CsBePO4 (Pnma): calculated and measured properties

Volume. Calculations give 13.94 Å³/atom with r2SCAN+rVV10, 14.19 Å³/atom with r²SCAN and 13.98 Å³/atom with r2SCAN0. In the lab it is 14.15 Å³/atom (diffraction).